Calculated properties

crystal	symmetry	system	theory	computed band-gap energy [eV]	lab value
tetragonal BaSrScNbO6	I-4, #82	-	an optimally tuned hybrid with spin-orbit coupling	4.94	-
monoclinic LaYO3	Cm, #8	-	HSE06	5.09	-
orthorhombic FeHPO3	Cmc2_1, #36	-	r2SCAN+U	2.71	-
SrMgSi	Pnma	-	PBE	0.00	-
chalcopyrite MgSiP2	I-42d, #122	start: r²SCAN	GW (G0W0 from r2SCAN)	2.34	band gap = 2.34 eV (chalcopyrite, UV-vis-NIR transmittance)
tetragonal ThZrO4	P-4m2, #115	-	DD-r2SCANH with spin-orbit coupling	4.95	-
trigonal MgBe2As2	P-3m1, #164	start: r²SCAN	GW (G0W0 from r2SCAN)	1.42	-
monoclinic CsIrO4	C2/c, #15	-	r2SCAN	0.76	-
orthorhombic LuCo2InO6	Pmn2_1, #31	NSP calculation	r2SCAN	1.11	-
monoclinic CsUO3Cl	P2_1/m, #11	-	PBE	1.79	-
RbKNiP2	Cmcm	-	r2SCAN	0.79	-
hexagonal CaInAlP2	P6_3mc, #186	-	r2SCAN	0.74	-
orthorhombic NiMnO2(OH)2	Fdd2, #43	-	r2SCAN	1.15	-
tetragonal KLiAl2Se4	I-4, #82	-	HSEsol	3.58	-
chalcopyrite LiInSe2	-	-	r2SCANh	2.69	LiInSe2 (orthorhombic, Pna21): band gap = 2.86 eV (direct)
monoclinic Li2CoRhS4	C2/c, #15	-	r2SCAN	1.05	-
monoclinic KAlSi3O8	Cm, #8	-	r2SCAN0	9.51	-
tetragonal BaCN2	-	-	HSE06	3.86	-
monoclinic Ra2LaTaO6	C2/m, #12	-	HSE06	4.99	-
Cu3BSe3	R3	-	r2SCAN	0.30	-
trigonal Mn2TlAsTe	P3m1, #156	-	HSE06	0.84	-
orthorhombic Fe2AlO4	Imma, #74	-	r2SCAN+U	0.65	-
orthorhombic LuInO3	Pnma, #62	-	HSE06	4.11	-
cubic Rb2AgYCl6	Fm-3m, #225	-	HSE06	5.17	-